| compound | space group | system | method | remark | result | expt. |
|---|---|---|---|---|---|---|
| SnPbSSe | - | sheet, -1.5% biaxial strain in its plane | LDA | doubtful | ionization potential 4.70 eV | - |
| SnMoSe4 | - | two-dimensional (2D) nanosheet, ΔL/L0 = +2.4% along the in-plane direction orthogonal to a shortest lattice vector, other dimensions clamped | RPBE | - | work function 5.24 eV | - |
| K2CuSb | Cmcm | - | TASK | - | hole mass (harmonic mean over directions) 1.878 m_e | - |
| MoZrC2 | P3m1 | - | r2SCAN | - | energy of formation -0.13 eV per atom | - |
| KMgF3 fluoroperovskite | - | biaxially strained by +1.2% in the (001) plane | PET-OMAD-S (machine-learned potential) | - | volume 12.9 Å³ per atom | unstrained KMgF3 (Pm-3m): volume 12.67 Å³/atom (diffraction) |
| TaTe4 | P4/mcc | -1.2% biaxial strain in the (001) plane | PBEsol | - | energy relative to the unstrained cell 3.275 meV/atom; mean in-plane stress, positive in tension -1.181 GPa | - |
| Pb3GeSSe2Te | - | two-dimensional (2D) nanosheet | PBE | doubtful | electron affinity 3.49 eV | - |
| SrCa2F6 | I4/mmm | - | PET-MAD-S 1.6 (machine-learned potential) | - | energy of formation -4.26 eV per atom | - |
| VMoP2 | P-6m2 | - | LDA | - | density of states within about 0.2 eV of the Fermi level 0.791 states/eV per atom | - |
| Sn2Si3Ge5 | R3m | -0.75% biaxial strain in the (11-20) plane | GFN1-xTB (tight binding) | - | volume 24.8 Å³ per atom | - |
| ordered Hg0.5Zn0.5S0.5Se0.5 | Pmm2 | - | PBEsol | - | lowest optical phonon at the zone centre (negative if imaginary) 34.59 cm⁻¹ | - |
| TaWS4 | - | two-dimensional (2D) nanosheet, uniaxial strain of +1.5% in the sheet plane, transverse to the shortest primitive vector | PBEsol | - | lattice constant a 3.220 Å; lattice constant b 5.697 Å; mean distance to the nearest neighbour 2.418 Å; height between the outermost atoms 3.109 Å; shortest distance from Ta to its first shell of neighbours 2.436 Å; longest distance from Ta to its first shell of neighbours 2.469 Å | - |
| CaZn2Sb2 | P-3m1 | +3% biaxial strain in the (0001) plane, other dimensions held | PET-MAD-S 1.6 (machine-learned potential) | - | energy relative to the unstrained cell 16.28 meV/atom; mean in-plane stress, positive in tension 3.186 GPa | - |
| AsSb3Se3Te3 | Cm | - | PBE+D3(BJ) | doubtful: the gap is so narrow that the bands may be inverted | hole mass (harmonic mean over directions) 0.172 m_e | - |
| Pd4GeV | P-6m2 | - | LDA | - | density of states within about 0.2 eV of the Fermi level 0.995 states/eV per atom; spin polarisation near the Fermi level 34.70 %; largest spin moment on one atom 1.195 μB | - |
| Rb3K3Ag2O2 | P-4m2 | - | r2SCAN | doubtful | mean electron mass 0.34 electron masses | - |
| 4H-SiC | - | under uniaxial strain of +3% in the [0001] direction | PBE+D3(BJ) | - | mean electronic relative permittivity 7.211; long-wavelength refractive index (mean over directions) 2.685; birefringence (extraordinary less ordinary index) 0.107 | SiC (4-layer polytype, P63mc): size of the birefringence 0.0543 (doped, at 584 nm, interference fringes in a prism); unstrained SiC (4-layer polytype, P63mc): electronic permittivity 6.78 (along c, fit to measured refractive indices); unstrained SiC (4H, P63mc): refractive index 2.7 |
| GeBiGaS4 | I-4m2 | at 0.5 gigapascals | PBE | - | change in volume -0.993 % | - |
| Mg6O5S | P2/m | under uniaxial strain of -2.25% in the [010] direction | PBEsol | - | mean electron mass 0.32 electron masses | - |
| Co3AuP6 | R-3m | - | PBE | - | largest spin moment on one atom 0.000 μB | - |
| ordered Zr0.5Ti0.5N | P4/mmm | under biaxial strain of +2.25% in the (100) plane, other dimensions fixed | r2SCAN | - | theoretical band gap 0.00 eV | - |
| Cu4SnN4 | P-43m | - | PET-OMat-S (machine-learned potential) | - | lowest optical phonon at the zone centre (negative if imaginary) 72.64 cm⁻¹ | - |
| Ba3WS6 | Fm-3m | - | vdW-DF | - | volume 30.6 Å³ per atom | - |
| Sc3AlO6 | R3 | - | MACE-MPA-0 (machine-learned potential) | - | volume 11.1 Å³ per atom | - |
| AsTe | Fm-3m | [111] axis strained by +2.4%, remaining dimensions unchanged | PBE | doubtful | density of states within about 0.2 eV of the Fermi level 0.592 states/eV per atom; mean Fermi velocity 14.02 10⁵ m/s | - |
| 2H-ZnS | - | biaxially strained by -1.6% in the (0001) plane | revPBE | - | volume 20.1 Å³ per atom | unstrained ZnS (P63mc): volume 19.81 Å³/atom (diffraction) |
| TlCuI3 | P63/mmc | - | PBEsol | - | volume 31.6 Å³ per atom | - |
| Cs2TlBiBr6 | Fm-3m | biaxially strained by -2.4% in the (001) plane | r2SCAN+D3(BJ) | - | hole mass (harmonic mean over directions) 0.166 m_e | - |
| Sn2SeCTe5 | P3m1 | - | r2SCAN | doubtful: it includes the strain energy of another functional's geometry | energy of formation 0.43 eV per atom | - |
| AlBN2 | Cm | - | rev-vdW-DF2 | doubtful | hole mass (harmonic mean over directions) 1.121 m_e | - |
| GeSi4C4Sn | P3m1 | +1% biaxial strain in the (10-10) plane | LDA | - | theoretical band gap 0.00 eV | - |
| K6NbPSe8 | R3 | - | r2SCAN | doubtful | mean electron mass 4.22 electron masses | - |